Computed values

As measured, bulk Ag2CdSiS4 (Pmn21) has a band gap of 2.56 eV (powder, diffuse reflectance). According to HSE12, a (100) slab of Ag2CdSiS4 in I-42m, No. 121 (13.8 Å thick film) has a calculated lowest direct band-gap energy E_dir of 2.099 eV.

According to r²SCAN, a (11-20) slab of InGaTe in P3m1, No. 156 (4.2 Å thick film) has a calculated lowest direct band-gap energy E_dir of 0.891 eV.

At the PBEsol+D3(BJ)+SOC level, a freestanding sheet of ordered GaSe0.5S0.5 in R3m, No. 160 (1L) shows a calculated lowest direct band-gap energy E_dir of 2.277 eV.

Measurements on bulk CdS (P63mc) find a band gap of 2.42 eV. At the optB88-vdW level, a (100) slab of CdS (cadmium sulphide) in P42/mnm, No. 136 (10.6 Å thick film) shows a calculated lowest direct band-gap energy E_dir of 1.472 eV.

According to HSE06+D3(BJ), a freestanding sheet of RhPoAt in C2/m, No. 12 (3L) has a calculated lowest direct band-gap energy E_dir of 1.065 eV.

At the HSE level, a (100) slab of Mg2ZnSSe2 in Cmc21, No. 36 (12.3 Å thick film) shows a calculated lowest direct band-gap energy E_dir of 3.629 eV.

At the HSEsol level, a (100) slab of BeCd3S4 in I-42m, No. 121 (11.2 Å thick film) shows a calculated lowest direct band-gap energy E_dir of 1.667 eV.

According to vdW-DF-C09, Ba2CaAg2S4 in C2/m, No. 12 has a calculated lowest direct band-gap energy E_dir of 1.491 eV.

At the HSE level, the (100) surface of MgZnS2 in Pnma (9.4 Å film) shows a calculated lowest direct band-gap energy E_dir of 3.358 eV.

At the DFT-LDA level, a (11-20) slab of YAgOSe in R-3m, No. 166 (3.9 Å thick film) shows a calculated lowest direct band-gap energy E_dir of 1.428 eV.

According to DFT-LDA, a (11-20) slab of In2Ga2AsSb3 in P3m1, No. 156 (6.6 Å thick film) has a calculated lowest direct band-gap energy E_dir of 0.565 eV.

According to rMS-RPBEl, the (010) surface of InAl4PAs4 in Cm (8.1 Å film) has a calculated lowest direct band-gap energy E_dir of 1.650 eV.

According to HSE, a (100) slab of CdHg4STe4 in Imm2, No. 44 (4.5 Å thick film) has a calculated lowest direct band-gap energy E_dir of 2.128 eV.

At the HSE level, a (010) slab of In5NP2As2 in Cm, No. 8 (6.1 Å thick film) shows a calculated lowest direct band-gap energy E_dir of 1.546 eV.

According to N12-SX, MgCu2SiS2Se2 in Fmm2, No. 42 has a calculated lowest direct band-gap energy E_dir of 2.563 eV.

At the HSE level, Ca2SnTe3 in P-3m1, No. 164 shows a calculated lowest direct band-gap energy E_dir of 1.771 eV.